Computed values

At the r2SCAN meta-GGA level, interstitial H in CaPd7Sb (P4/mmm) shows a binding energy E<sub>b</sub> of one inserted H atom of 0.57 eV, a volume occupied by a single inserted H atom of 1.8 Å³ and a net spin moment change of the simulation cell after inserting one hydrogen atom of 0.00 μ_B.
At the r2SCAN+rVV10 level, KLa<sub>2</sub>PTe<sub>2</sub> (P-3m1, No. 164) shows a net spin moment of 0.00 μB per atom.
At the DFT (PBE) level, the (210) surface of RhBe (Pm-3m) shows a workfunction of 4.59 eV.
According to r2SCAN+rVV10, TiSnF6 (R-3) has a formation energy per atom of -3.20 eV per atom.
At the DFT code (PBEsol) level, the TiN(001) surface after addition of 1 Cl and 2 H and removal of 1 N (configuration 599807) shows an energy referenced to the starting point of -0.37 eV.
At the r2SCAN meta-GGA level, MgTl (R-3m, No. 166) shows a ρ of 7.39 g cm⁻³, an E<sub>hull</sub> (compound itself excluded from the hull) of 75 meV atom⁻¹, an atomisation energy per atom of 1.87 eV per atom and a D(E<sub>F</sub>) of 0.40 per eV per atom.
According to r2SCAN meta-GGA, CsBi<sub>2</sub>F<sub>7</sub> (Pmmn, No. 59) (spin polarization neglected) has a calculated bandgap energy of 4.62 eV.
At the DD-r2SCANH with spin-orbit coupling level, LuAlO3 (R3c) shows a calculated bandgap energy of 8.41 eV.
At the golden rule with model ε(q) on k·p from HSE with spin-orbit coupling, exact exchange interpolated by composition level, GaIn<sub>3</sub>As<sub>3</sub>P (ε = −1%) shows a log10 of the phononless hole Auger coefficient of -28.26 cm⁶/s.
At the VASP (RPBE) level, the Pt-terminated Pt/Re bilayer on Ru(0001) at 190 °C and an imposed strain ε = +1% shows a mean d-band energy of -2.75 eV, a lowest energy of exchange with the subsurface layer of 1.18 eV, an energy of adsorption of CO on the surface of -0.886 eV, a ν(M–CO) of atop CO of 426 cm-1 and a wavenumber of the C–O stretching vibration of CO adsorbed atop of 2069 cm-1.
At the r2SCAN+rVV10 level, ZrIn<sub>3</sub> (I4/mmm, No. 139) shows a formation energy per atom of -0.36 eV per atom.
According to r2SCAN meta-GGA, Ca<sub>2</sub>Si<sub>3</sub> (Cmcm, No. 63) has a formation energy per atom of -0.49 eV per atom.
At the PET-MAD level, the (10-11) surface of ScNi<sub>3</sub>Ru<sub>3</sub>P<sub>4</sub> (P-6m2, No. 187) shows an E<sub>TS</sub> for CO dissociation (relaxed and evaluated with an ML potential) of -0.77 eV, a machine learning force field (MLFF) energy of nondissociative CO adsorption at MLFF-relaxed geometries of -2.32 eV and a machine-learned force field (MLFF) energy of side-by-side CO dissociation products at MLFF-optimized geometries of -1.57 eV.
According to r2SCAN+rVV10, the (0001) surface of NaLiPt<sub>2</sub>Al<sub>2</sub> (P-3m1, No. 164) has an E<sub>surf</sub> of 0.77 J m-2.
According to r2SCAN+rVV10, the (110) surface of YbPt (Pm-3m, No. 221) has an E<sub>surf</sub> of 1.31 J m-2.
At the r2SCAN meta-GGA level, body-centered cubic Th shows a ρ of 11.87 g cm⁻³, an E<sub>hull</sub> (compound itself excluded from the hull) of 163 meV atom⁻¹, an atomisation energy per atom of 5.78 eV per atom and a D(E<sub>F</sub>) of 1.40 per eV per atom. Measurements on it find a density of 11.1 g/cm³ (bcc, high-temperature phase, stable 1360-1750 C). Measurements on Th (Fm-3m) find a cohesive energy of 598.3 kJ/mol (atomisation enthalpy at 298 K).
At the r2SCAN meta-GGA level, Ba<sub>4</sub>Ta<sub>2</sub>O<sub>9</sub> (P-6, No. 174) shows an average volume per atom of 17.9 Å³ per atom. When Ba4Ta2O9 (P63/m) is measured, the volume is 17.83 Å³/atom (diffraction).
At the VASP (HSE06) level, ⅓ H + ⅓ NH2 + ⅓ OLi on diamond (111) shows an E<sub>vac</sub> − E<sub>CBM</sub> of -3.54 eV.
According to HSE06, with the vacuum from r2SCAN+rVV10, the (001) surface of CdAl<sub>2</sub>PoTe<sub>3</sub> (P1, No. 1) has a HSE06 ionization potential of 6.34 eV and a HSE06 electron affinity of the most stable surface of 4.03 eV.
According to r2SCAN+rVV10, wolframite InTaO<sub>4</sub> (P2/c, No. 13) has a formation energy per atom of -2.68 eV per atom.
According to our DFT code (PBEsol), Si: the Si(001) surface with 3 Ge added, structure 7c0ff1 has an energy referenced to the starting point of -0.96 eV.
According to r2SCAN meta-GGA, LiMgIrH<sub>6</sub> (F-43m, No. 216) has an average volume per atom of 8.0 Å³ per atom.
At the PBEsol, at the ground state's structure level, CaSiN<sub>2</sub> (P2<sub>1</sub>2<sub>1</sub>2<sub>1</sub>, No. 19) shows an estimated energy of the trivalent cerium 5d state below the bottom of the conduction band of 1.50 eV.
At the r2SCAN+rVV10 level, TbLuCl<sub>6</sub> (R-3, No. 148) shows an average volume per atom of 26.8 Å³ per atom.
According to RPBE, the (110) surface of Ho<sub>2</sub>RuPt (Fm-3m, No. 225) has a RPBE energy barrier for dissociative chemisorption of N<sub>2</sub>(g) of 0.67 eV, a RPBE activation energy for N<sub>2</sub>* dissociation of 1.57 eV, a N<sub>2</sub> dissociation TS energy (RPBE) of 0.67 eV, a RPBE molecular adsorption energy of N<sub>2</sub> of -0.90 eV and a final-state energy E<sub>FS</sub> for N<sub>2</sub> dissociation (adjacent fragments, RPBE) of -0.79 eV.
At the r2SCAN meta-GGA level, Cs2CaF4 (I4/mmm) shows a calculated bandgap energy of 7.04 eV.
At the HSE06 hybrid DFT level, Ba<sub>3</sub>AlN<sub>3</sub> (P6<sub>3</sub>/m, No. 176) shows a calculated bandgap energy of 1.12 eV.
According to r2SCAN+rVV10, Ba<sub>2</sub>P<sub>2</sub>S<sub>6</sub> (P2<sub>1</sub>/c, No. 14) has a net spin moment of 0.00 μB per atom.
According to r2SCAN+rVV10, GaGeSe (P-3m1, No. 164) has an average volume per atom of 24.0 Å³ per atom.
According to DFT (PBEsol), wz-AlGaN<sub>2</sub> (thickness t = 8 µm, doping N = 1 × 10¹⁶ cm⁻³) has a formation energy relative to the binaries of 7.9 meV atom⁻¹.
At the r2SCAN meta-GGA level, HgTiTe<sub>2</sub> (P6<sub>3</sub>/mmc, No. 194) shows a calculated bandgap energy of 0.06 eV.
At the r2SCAN meta-GGA level, orthorhombic CaZrO<sub>3</sub> shows a net spin moment of 0.00 μB per atom.